Simulation summary

## triclinic C14H26PdO6 in No. 2
LDA+U results
remark: doubtful
mean electron mass: 5.13 m_e

## cubic Ta7Ir in No. 200
M06-SX results
calculated band gap: 0.00 eV

## trigonal Ti2Si2MoC5 in No. 156, P3m1 order with 25% unlike pairs
PBEsol results
density of states within about 0.4 eV of the Fermi level: 0.312 states/eV per atom

## InTe, sheet, on the lattice of InSe
LDA results
electron affinity: 3.90 eV

## orthorhombic YAlGeO5 in No. 55
HSE06 results
calculated smallest direct gap: 5.916 eV

## orthorhombic Ca2Co2CuO5 in No. 38
r²SCAN results
energy of formation: -1.83 eV/atom

## trigonal SnP2O6F2 in No. 147
optPBE-vdW results
mean electron mass: 0.76 m_e

## tetragonal YUO4 in No. 123, +0.8% biaxial strain in the (001) plane
HSE06 results
remark: doubtful
calculated band gap: 0.00 eV

## hexagonal Ag12Al5Ga in No. 189
HISS results
calculated band gap: 0.00 eV

## tetragonal Fe7InCN in No. 131
HISS results
remark: doubtful: the cells may be in different spin or electronic states, so their differences needn't come from the stated change
net moment: 1.85 μB/atom

## orthorhombic CO2 in No. 60
PET-OMat-S+D3(BJ) (machine-learned potential) results
volume: 15.4 Å³/atom
measured: CO2 (Pa-3): volume 14.82 Å³/atom (150 K, diffraction)

## Cu4LiAl in C2/m
PBEsol results
density of states within about 0.2 eV of the Fermi level: 0.298 states/eV per atom
shear modulus (Hill average): 45.64 GPa
Young's modulus (Hill average): 121.2 GPa
Poisson's ratio (Hill average): 0.328
longitudinal speed of sound in a polycrystal: 5.165 km/s
transverse speed of sound in a polycrystal: 2.611 km/s

## tetragonal Ba2MgWO6 in No. 123, P4/mmm order with 67% unlike pairs
optB86b-vdW results
remark: doubtful: it includes the strain energy of another functional's geometry
energy relative to the Fm-3m order: 96.21 meV/atom

## MgMoF6 in P-31c, -1.6% biaxial strain in the (0001) plane
r²SCAN results
net moment: 0.25 μB/atom

## AgSnTlS3 in Cmcm, -1.6% biaxial strain in the (001) plane
r²SCAN results
median energy of the optical transitions: 3.590 eV
energy relative to the unstrained cell: 2.312 meV/atom
mean in-plane stress, positive in tension: -0.936 GPa

## cubic BaZrF6 in No. 225, -0.75% biaxial strain in the (110) plane
HSE06 results
calculated band gap: 9.18 eV

## K3BiAs6Se12 in P-3
HSE06 results
calculated smallest direct gap: 2.276 eV
hole mass (harmonic mean over directions): 1.262 m_e

## trigonal Cs3Na3P2 in No. 156
SG4 results
energy of formation: -0.18 eV/atom

## tetragonal SrPbW2O8 in No. 82, on the lattice of BaSrW2O8
PBEsol results
hole mass (harmonic mean over directions): 2.825 m_e

## Hf6PtSn in P-3, +4.5% biaxial strain in the (0001) plane, other dimensions held
r²SCAN results
mean distance to the nearest neighbour: 2.867 Å
shortest distance from Hf to its first shell of neighbours: 2.793 Å
longest distance from Hf to its first shell of neighbours: 3.650 Å

## orthorhombic HfPtGe in No. 62, on the lattice of WPtGe
OFR2 results
calculated band gap: 0.00 eV

## orthorhombic CsKMoOF5 in No. 44, -1% biaxial strain in the (010) plane
r²SCAN results
net moment: 0.11 μB/atom

## orthorhombic CsTlCu2Cl4 in No. 23
HSE06 results
remark: doubtful: it relaxed to a cell whose proportions differ from the given one's by over 8%
calculated band gap: 4.33 eV

## monoclinic Pd5P in No. 12
r²SCAN results
energy of formation: -0.35 eV/atom

## LiFe2B2 in I4/mmm
r²SCAN results
Poisson's ratio (Hill average): 0.346

## Rb2LiNiF6 in Fm-3m
PBEsol results
net moment: 0.10 μB/atom

## rhombohedral Eu3SnZnTe5 in No. 160, +1.5% biaxial strain in the (0001) plane
r²SCAN results
largest spin moment on one atom: 6.938 μB
energy relative to the unstrained cell: 2.639 meV/atom
mean in-plane stress, positive in tension: 0.869 GPa

## tetragonal Sc5MnPd4 in No. 123, spins alternating (001) planes
PBEsol results
remark: doubtful
largest spin moment on one atom: 1.432 μB
energy relative to the ferromagnetic start: -6.48 meV per Mn atom

## tetragonal TaPdNi2 in No. 123, on the lattice of TaFeNi2
MS1 results
net moment: 0.18 μB/atom

## bcc Ar in Im-3m
evGW@r2SCAN results
calculated smallest direct gap: 14.69 eV
measured: Ar (Fm-3m): band gap 14.15 eV

## chalcopyrite CdSnAs2, +1.5% biaxial strain in the (001) plane
AM05 results
energy relative to the unstrained cell: 2.220 meV/atom
mean in-plane stress, positive in tension: 0.985 GPa

## monoclinic C4H9NO4Se in No. 7, -0.8% biaxial strain in the (001) plane
r2SCAN+D3(BJ) results
lattice constant a: 7.062 Å
lattice constant b: 4.811 Å
lattice constant c: 12.08 Å
density: 1.950 g/cm³
mean distance to the nearest neighbour: 1.153 Å
shortest distance from H to its first shell of neighbours: 1.025 Å